formula & space group & measured & functional & mean atomic volume [A^3/atom] \\
\hline
delta-MoN & P6$_3$mc & volume 10.01 Å³/atom (diffraction) & PBE+D3(BJ) & 10 \\